Benchmark for Na14Al4O13 (P21/c)

### Volume
| source | value | notes |
|---|---|---|
| DFT-r2SCAN | 13.32 Å³/atom | calculated |
| expt. | 13.51 Å³/atom | diffraction |